DFT results

According to r2SCAN+rVV10, AlP (space group P-3m1) has a shear modulus of 22 GPa and a tensile modulus of 56 GPa.
At the r2SCAN+rVV10 level, Ba2AuO3 (space group Cmcm) shows a computed band-gap energy of 2.44 eV.
At the r2SCAN+rVV10 level, CsHf16Si16Sb9Te7 (space group Cm) shows a shear modulus of 30 GPa and a tensile modulus of 73 GPa.
According to HSE06, as a correction to r2SCAN+rVV10, a (100)-oriented surface of InVF3 (space group Pm-3m) (against: Si) (remark: from the mean of two faces 0.7 eV apart) has an IP (HSE06) of 4.07 eV and an EA (HSE06) of 1.83 eV.
According to r2SCAN meta-GGA, ReOs3Ir3 (space group R3m) has a magnetic moment of 0.00 μB per atom.
According to r2SCAN meta-GGA, MgMoB4 (space group Immm) has a computed band-gap energy of 0.00 eV.
According to r2SCAN meta-GGA, CeGaO3 (space group Pnma) (remark: the magnetic order is undecided) has a largest local moment of 0.94 Bohr magnetons, a magnetisation μ0M of 0.20 T and an energy by which FM order is favored over the best competing order of 0.0 meV per magnetic atom.
According to HSE06 hybrid DFT, wurtzite GaN (space group P63mc) has an atomic volume of 11.4 Å3/atom. When GaN (P63mc) is measured, the volume is 11.52 Å³/atom (diffraction).
According to r2SCAN+rVV10, In2TeS4 (space group I4/m) has a shear modulus of 18 GPa and a tensile modulus of 45 GPa.
According to r2SCAN+rVV10, Tl8Al4Si2Te3Se11 (space group P1) has a formation enthalpy of -0.67 eV atom⁻¹.
At the r2SCAN meta-GGA level, Ag4GaTa3O12 (space group R-3) shows an atomic volume of 11.6 Å3/atom.
At the r2SCAN meta-GGA level, K2Zn2HfSeS4 (space group C2/c) shows an atomic volume of 24.3 Å3/atom.
At the r2SCAN meta-GGA level, a (001)-oriented surface of RhPdAuIn2 (space group P2/m) (remark: on the PdIn side of (001), next to Pd) shows an Ea(H2(g) dissociative adsorption, r2SCAN) of 0.75 eV and a DFT-r2SCAN transition-state energy for bond cleavage in H2 of 0.75 eV.
According to r2SCAN+rVV10, the (112) surface of Cd2TeS (space group P-4m2) has an ionisation energy of 5.76 eV.
At the the study of adsorption in HSE06+D4 (starting from r2SCAN's structures) level, the (102) surface of CuZn2BS4 (space group I-42m) (slab: large) shows a HSE06-D4 adsorption energy of CO of -0.71 eV.
According to r2SCAN meta-GGA, WIr3Al3Si2 (space group Cmmm) has a magnetic moment of 0.00 μB per atom.
At the r2SCAN meta-GGA level, a neutral iron monovacancy (VFe) in FeRhAl2 (space group I4/mmm) shows a change in total supercell magnetisation on introducing a vacancy of 2.13 Bohr magnetons.
According to r2SCAN+rVV10, GdLu2Al5O12 (space group I41/acd) has a formation enthalpy of -3.60 eV atom⁻¹.
At the r2SCAN, against HSE06's band edges level, nitrogen substituting for oxygen (NO) in monoclinic HfMo2O8 (space group C2/c) shows a classical energy barrier to non-radiative capture at the defect of 0.62 eV and an E_peak of the acceptor emission of 1.49 eV.
According to optB86b-vdW, DyLuCu2O4 (space group P-3m1) has a theoretical density of 7.31 g/cm³ and an energy relative to competing phases of 23 meV atom⁻¹.
At the r2SCAN meta-GGA level, a (11-20)-oriented surface of YZrOs4 (space group P6_3mc) shows a specific surface energy of 2.49 J/m^2.
At the r2SCAN meta-GGA level, Ca9CdO10 (space group C2/m) shows a formation enthalpy of -3.03 eV atom⁻¹.
According to r2SCAN+rVV10, a (31-1)-oriented surface of AgVO2(OH)2 (space group C2/c) (remark: perhaps lowered by a distortion) has a specific surface energy of 0.38 J/m^2.
At the r2SCAN+rVV10 level, K2MgSe2 (space group Ibam) shows a compression modulus of 25 GPa.